With r2SCAN, we obtain for LiI (P63mc) a volume of 32.7 Å3/atom. In the lab, LiI (Fm-3m) shows a volume of 27.00 Å³/atom (diffraction).